Computed values

We ran PET-OMAD-S (machine-learned potential) on ordered LaSe0.8S0.2 (space group I4/mmm) and found that its volume is 27 Å³ per atom.
We ran r2SCAN meta-GGA on Pd7Cu (space group I4/mmm) and found that its volume is 15 Å³ per atom.
We ran MS2 on ordered Hf0.5Ti0.5O2 (space group P-421m) (+1.6% (001) biaxial strain) and found that its volume is 12 Å³ per atom.
When AuLaO2 (space group Pnnm) (+1% (010) biaxial strain) is calculated with CHGNet 0.3.0 (machine-learned potential), the volume is 18 Å³ per atom.
We ran HSE06 hybrid DFT on GaCrF6 (space group R-3) and found that its volume is 12 Å³ per atom.
When Ni2PdFeN (space group P4/mmm) is calculated with DFT (PBEsol), the volume is 11 Å³ per atom.
Experiment gives C (R-3m) at ambient pressure a volume of 8.74 Å³/atom (diffraction). When rhombohedral graphite (C) (space group R-3m) (at 4 GPa) is calculated with r²SCAN+rVV10, the volume is 8 Å³ per atom.
Experimentally, unstrained LaTaO4 (Pbca) has a volume of 13.66 Å³/atom (diffraction). We ran DFT (PBEsol) on LaTaO4 (space group Pbca) (+2.4% biaxial strain in the (001) plane) and found that its volume is 14 Å³ per atom.
When C10H9N3 (P-1) at ambient pressure is measured, the volume is 10.40 Å³/atom (200 K, diffraction). When C10H9N3 (space group P-1) (at p = 1 GPa) is calculated with HSE06+D3, the volume is 9 Å³ per atom.
We ran DFT (PBEsol) on In7N3As3Sb (space group Imm2) and found that its volume is 23 Å³ per atom.
When Mo5Al (space group Cmmm) (-0.75% (010) biaxial strain) is calculated with PET-OMat-S (machine-learned potential), the volume is 15 Å³ per atom.
When CrO2Cl2 (space group P21) (at p = 1 GPa) is calculated with MACE-MPA-0+D3(BJ) (machine-learned potential), the volume is 20 Å³ per atom.
Measurements on unstrained C10H18Br2N4S2Sn (P-1) find a volume of 11.75 Å³/atom (293 K, diffraction). We ran PET-MAD-S 1.6+D3(BJ) (machine-learned potential) on C10H18Br2N4S2Sn (space group P-1) (+1.2% uniaxial strain along [010]) (remark: doubtful: the cells may differ in a second way, such as a distortion that only some of them made, so their differences needn't come from the stated change) and found that its volume is 11 Å³ per atom.
We ran EAM (force field) on Cu4Pt3 (space group R3m) (-1.5% (10-10) biaxial strain) and found that its volume is 13 Å³ per atom.
When La3CaSe4 (space group Cmmm) is calculated with r2SCAN meta-GGA, the volume is 28 Å³ per atom.
Experimentally, unstrained Cu3Ti2 (P4/nmm) has a volume of 13.67 Å³/atom (diffraction). When Cu3Ti2 (space group P4/nmm) (+2.4% (001) biaxial strain) is calculated with EAM (force field), the volume is 14 Å³ per atom.
In experiments on BaNb2O6 (P21/c), the volume is 13.86 Å³/atom (diffraction). We ran PET-OMat-S (machine-learned potential) on barium metaniobate (BaNb2O6) (space group Pmma) and found that its volume is 15 Å³ per atom.
We ran DFT-LDA on IrReMoGe (space group F-43m) and found that its volume is 14 Å³ per atom.
As measured, SrB2S4 (R-3) has a volume of 21.93 Å³/atom (diffraction). We ran BEEF-vdW on SrB2S4 (space group Cccm) and found that its volume is 20 Å³ per atom.
When PuCo2Si2 (space group Fmmm) (+1.5% uniaxial strain along [100]) is calculated with DFT (PBEsol), the volume is 14 Å³ per atom.
When GdCN2F (space group Cmcm) is calculated with SevenNet-0 (machine-learned potential), the volume is 12 Å³ per atom.
When silicon monotelluride (SiTe) (space group Cmc21) (+0.75% uniaxial deformation along [001]) is calculated with r²SCAN+rVV10, the volume is 29 Å³ per atom.
When ordered Sn0.2Ge0.8Se (space group Immm) (-2% uniaxial deformation along [001]) is calculated with PET-OMat-S (machine-learned potential), the volume is 24 Å³ per atom.
When Ge3Pb4C5 (space group P3m1) is calculated with PET-OMat-S (machine-learned potential), the volume is 18 Å³ per atom.